Computed values

Calculations on L12 Pd3Au (space group #221) with DFT (PBE) (remark: without LO-TO splitting) yield a highest phonon wavenumber at q = 0 (without LO–TO splitting) of 191 cm-1.
With DFT (PBE), we obtain for CrMoN2 (space group #164) (-3% biaxial strain in the (10-10) plane, other dimensions held) (remark: doubtful) a N(E) within ~0.2 eV of EF of 0.633 states/eV per atom, a ⟨vF⟩ of 4.510 10⁵ m/s, an E_strain of 50.27 meV atom⁻¹ and an avg. in-plane stress (+ = tension) of -31.02 GPa.
With r2SCAN meta-GGA, we obtain for HfZr2Ti3N6 (space group #12) (-1% biaxial strain in the (001) plane) a longest N–neighbour distance in the first coordination sphere of 2.239 Å and a (001) out-of-plane strain of 0.637 %.
With MACE-MPA-0 (machine-learned potential), we obtain for HfCoSi4 (space group #38) an average volume per atom of 14.1 Å³ per atom.
With SevenNet-0 (machine-learned potential), we obtain for TiMoC (space group #156) (remark: without LO-TO splitting) a highest phonon wavenumber at q = 0 (without LO–TO splitting) of 580 cm-1.
With GW (G0W0 from PBE), we obtain for 4H-lead(II) iodide (space group #186) a calculated lowest direct bandgap of 3.110 eV. Measurements on PbI2 (P63mc) find a band gap of 2.49 eV (nanostructure, 27 nm, 4 K, band-edge exciton photoluminescence peak wavelength).
With DFT-LDA, we obtain for Tl2Al2SO3 (space group #166) an electron effective mass m* of 0.39 m₀.
Calculations on ordered Sn0.75Ge0.25Te2 (space group #10) with PBE+D3 yield an average volume per atom of 30.4 Å³ per atom.
With HSE06 hybrid DFT, we obtain for an isolated sheet of indium monoselenide (+4% uniaxial strain along a shortest lattice vector) a valence band maximum below the vacuum level of 5.75 eV.
Calculations on ScGaN2O8 (space group #81) with r2SCAN meta-GGA yield a ΔHf of -0.97 eV atom⁻¹.
Calculations on an isolated sheet of boron nitride (+2.4% biaxial strain in its plane) with DFT (PBEsol) (remark: without LO-TO splitting) yield a highest phonon wavenumber at q = 0 (without LO–TO splitting) of 1236 cm-1.
With DFT (PBEsol), we obtain for titanium orthosilicate (space group #216) (at 2 GPa) an a of 7.864 Å, a density ρ of 1.911 g/cm^3, a nearest-neighbor distance averaged over all atoms of 1.646 Å, a minimum first-shell distance around Ti of 1.787 Å, a longest Ti–neighbour distance in the first coordination sphere of 1.787 Å and a change in cell volume of -1.653 %.
Calculations on manganese(II) sulfide (space group #194) (at 20 GPa) with DFT (PBE) yield an a of 3.155 Å, a c of 5.497 Å, a density ρ of 6.095 g/cm^3, a nearest-neighbor distance averaged over all atoms of 2.282 Å, a minimum first-shell distance around S of 2.282 Å and a longest S–neighbour distance in the first coordination sphere of 2.282 Å. In the lab, MnS (Fm-3m) at ambient pressure shows a density of 4 g/cm³.
Calculations on hcp copper (+3% uniaxial strain along [11-20], other dimensions held) with DFT (PBE) (remark: without LO-TO splitting) yield a highest phonon wavenumber at q = 0 (without LO–TO splitting) of 229 cm-1.
With DFT (PBE), we obtain for Li2GaAlO4 (space group C2221) (+2% biaxial strain in the (001) plane) an electron effective mass m* of 0.45 m₀.
With MACE-MPA-0 (machine-learned potential), we obtain for Y2GeSiO7 (space group Cm) (remark: without LO-TO splitting) a highest phonon wavenumber at q = 0 (without LO–TO splitting) of 957 cm-1.
With PET-MAD-S 1.6 (machine-learned potential), we obtain for HfZr3O8 (space group I-42m) (+2.25% biaxial strain in the (001) plane, other dimensions held) an E_strain of 20.26 meV atom⁻¹ and an avg. in-plane stress (+ = tension) of 12.25 GPa.
Calculations on Pb3STe2 (space group #139) (+1.6% biaxial strain in the (001) plane, other dimensions held) with DFT (PBE) (remark: doubtful) yield a harmonic mean of the directional hole effective masses of 0.172 m₀.
Calculations on Ba3In2O6 (space group #139) (+1.2% uniaxial strain along [001]) with SCAN yield a calculated lowest direct bandgap of 1.935 eV.
Calculations on Mg3VO4 (space group #221) with HSE06 hybrid DFT yield a calculated energy band gap of 2.93 eV.
With DFT (PBE), we obtain for Ni3Cu3Sn2 (space group #38) (+1.2% biaxial strain in the (100) plane) a longest Ni–neighbour distance in the first coordination sphere of 2.887 Å and a (100) out-of-plane strain of -1.045 %.
Calculations on CdZnO2 (space group P3m1) (+1.5% biaxial strain in the (0001) plane, other dimensions held) with HSEsol (remark: doubtful: it includes the strain energy of another functional's geometry) yield an E_strain of 22.31 meV atom⁻¹.
With SevenNet-0 (machine-learned potential), we obtain for CeSb (space group Fm-3m) (-2% biaxial strain in the (001) plane) an E_strain of 11.70 meV atom⁻¹ and an avg. in-plane stress (+ = tension) of -3.051 GPa.
With TPSS, we obtain for AlVGe2 (space group #160) (at 10 GPa) a ⟨vF⟩ of 2.463 10⁵ m/s.